DFT results

crystal  space group  case  functional  remark  calculated band gap [eV]  experiment
Ba2 Bi1 I1  R-3m, rhombohedral  -  SCAN0  -  2.26  -
Co2 Hf1 Si2  I4/mmm, tetragonal  -  optB88-vdW  -  0.00  -
KSrSb  F-43m  -  HSE  -  1.93  -
Mg2GaSi  Amm2  -1.5% uniaxial strain along [100]  TM  doubtful: the cell isn't fully relaxed  0.00  -
Li3BiS4  I-42m  -  r2SCAN+SOC  -  1.35  -
Cd1 Mg2 Te4 Zn1  Cm, monoclinic  under uniaxial strain of -1.5% in the [010] direction  DFT-LDA  -  1.15  -
F6 K1 Ta1  R-3m, rhombohedral  -  CAM-B3LYP+SOC  -  11.67  -
Ge2 Y1  P6/mmm, hexagonal  same cell size and shape as YSi2  r²SCAN  -  0.00  unstrained Ge2 Y1 (phase not stated): band gap = 0 eV (a metal, no gap)
HfSnS4  P3m1  -  evGW0@r2SCAN  -  2.33  -
ordered Ge0.5Si0.5O2  Cmmm, orthorhombic  -  CAM-B3LYP  -  8.56  -
alpha-Ti  -  under +3.6% shear between [0001] and [11-20]  DFT-LDA  -  0.00  unstrained Ti (P63/mmc): band gap = 0 eV (a metal, no gap)
Ga2 N7 Sc2 Y3  R-3m, rhombohedral  same cell size and shape as Y3Sc2Al2N7  GGA-PBEsol  -  0.37  -
B2 N1 P1  R3m, rhombohedral  +0.75% (0001) biaxial strain  r²SCAN  -  0.65  -
Pb1 Pt4  I4/m, tetragonal  -  TM  -  0.00  -
Cu1 In1  P63/mmc, hexagonal  under uniaxial strain of -3% in the [1-100] direction  r2SCAN+D3(BJ)  -  0.00  -
Ga2 In2 S2 Se1 Te1  Cm, monoclinic  -  revPBE0+SOC  -  2.11  -